DFT results

Ag2PbO2 in C2/c, no. 15
functional: OFR2
atomic volume: 17.2 Å³/atom
expt.: volume = 17.34 Å³/atom (diffraction)

SrZn2 in I41/amd, no. 141
functional: vdW-DF-C09
atomic volume: 24.0 Å³/atom
expt.: SrZn2 (Imma): volume = 24.28 Å³/atom (diffraction)

Sc3Rh2Ag in P4/mmm
functional: DFT-PBEsol
atomic volume: 17.3 Å³/atom

TiPt2Se3Te3 in P3m1
functional: BEEF-vdW
atomic volume: 25.6 Å³/atom

ordered InP0.5Sb0.5 in C2/m, no. 12
functional: BEEF-vdW
atomic volume: 25.7 Å³/atom

Cu2TeI6 in R-3, no. 148
functional: DFT (LDA)
atomic volume: 32.3 Å³/atom

Zn3Si2GeP6 in C2, no. 5
functional: DFT-r2SCAN
atomic volume: 19.2 Å³/atom

Ba4BiSb3O10 in P1, no. 1
functional: DFT-PBEsol
atomic volume: 17.8 Å³/atom

Lu2C3N6 in R32, +1.5% biaxial strain in the (10-10) plane
functional: PET-MAD-S 1.6 (machine-learned potential)
atomic volume: 15.3 Å³/atom
expt.: unstrained Lu2C3N6 (R32): volume = 15.16 Å³/atom (293 K, diffraction)

LaSc2Mg3 in P4/mmm, no. 123
functional: DFT-PBEsol
atomic volume: 24.9 Å³/atom

NiTi in P21/m, no. 11, uniaxial [100] strain of -2%
functional: HISS
atomic volume: 13.1 Å³/atom
expt.: unstrained NiTi (P21/m): volume = 13.69 Å³/atom (diffraction)

MgCd2Sn2Te5 in I-4m2, no. 119
functional: r2SCAN+SOC
atomic volume: 38.7 Å³/atom

Zr3NbSi2C2 in P3m1, no. 156
functional: PET-OMat-S (machine-learned potential)
atomic volume: 15.7 Å³/atom

Mg2V4CN in P-3m1, no. 164
functional: mBEEF
atomic volume: 12.9 Å³/atom

PNO in P32, no. 145
functional: TM
atomic volume: 10.9 Å³/atom

Mg2SiS4 in I-42m, no. 121
functional: OFR2
atomic volume: 22.7 Å³/atom

KRb2Nb3O9 in P3m1, no. 156
functional: DFT-r2SCAN
atomic volume: 13.5 Å³/atom

beta1-Cu3Al in Fm-3m, -1% biaxial strain in the (111) plane
functional: DFT-HSE06
atomic volume: 12.3 Å³/atom

InGa6P7 in R3m, no. 160, -2% isotropic strain within the (0001) plane
functional: r2SCAN+rVV10
atomic volume: 20.2 Å³/atom

InGeAsS in P3m1, no. 156
functional: r2SCAN+D3(BJ)
atomic volume: 25.2 Å³/atom

Sn2PbSi in I-42d, no. 122, uniaxial [110] strain of +2%
functional: DFT-HSE06
atomic volume: 32.4 Å³/atom

Hf3ScTi4P4 in I4mm, no. 107
functional: DFT-PBEsol
atomic volume: 15.7 Å³/atom

RuCuIr2 in Fm-3m, no. 225
functional: SCAN
remark: doubtful
atomic volume: 13.3 Å³/atom

Lu2RuNi3 in R-3m, no. 166, -1.2% isotropic strain within the (10-10) plane
functional: DFT-HSE06
atomic volume: 15.0 Å³/atom

Ca2CdSi in Fm-3m, no. 225
functional: r2SCAN+SOC
atomic volume: 24.9 Å³/atom

Sc6Zn2AlIn3 in I4mm, no. 107
functional: DFT-PBEsol
atomic volume: 19.9 Å³/atom

SrPd3PtAg in R3m, no. 160
functional: PET-OMAD-S (machine-learned potential)
atomic volume: 17.9 Å³/atom

NiSe2 in P-3m1
functional: DFT (LDA)
atomic volume: 17.4 Å³/atom
expt.: NiSe2 (Pa-3): volume = 17.67 Å³/atom (diffraction)

TaCoGe in P4/nmm, no. 129, uniaxial [001] strain of -0.75%
functional: DFT-r2SCAN
atomic volume: 13.9 Å³/atom

Au3In in Pm-3m, no. 221
functional: DFT-PBEsol
atomic volume: 17.9 Å³/atom
expt.: Au3In (Pmmn): volume = 17.98 Å³/atom (diffraction)

Zr3SiO8 in I-42m
functional: PET-MAD-S 1.6 (machine-learned potential)
atomic volume: 10.8 Å³/atom

Ba2CuO2Cl in R-3m, no. 166
functional: PET-MAD-S 1.6 (machine-learned potential)
atomic volume: 25.1 Å³/atom
expt.: volume = 24.99 Å³/atom (diffraction)